Computed values

Experiment gives AgBiTe2 (P-3m1) a volume of 29.89 Å³/atom (diffraction). We ran HSE06 on AgBiTe2 [No. 166] and found that its average volume per atom is 29.5 Å3/atom. When U2WOs2 [No. 63] (treated as non-magnetic) is calculated with r2SCAN, the average volume per atom is 17.6 Å3/atom.